SrZrN2 (space group R-3m) by rev-vdW-DF2 => atomic volume 14.7 Å^3/atom
Zn4SSe2Te (space group Pmm2), +2% uniaxial strain along [100], other dimensions held by GLLB-SC => average electron effective mass 0.13 m0
WSiC2 (space group P63mc) by PBEsol => atomic volume 11.6 Å^3/atom
cubic BaSnO3 by PBEsol => atomic volume 14.1 Å^3/atom [expt.: volume = 13.87 Å³/atom (diffraction)]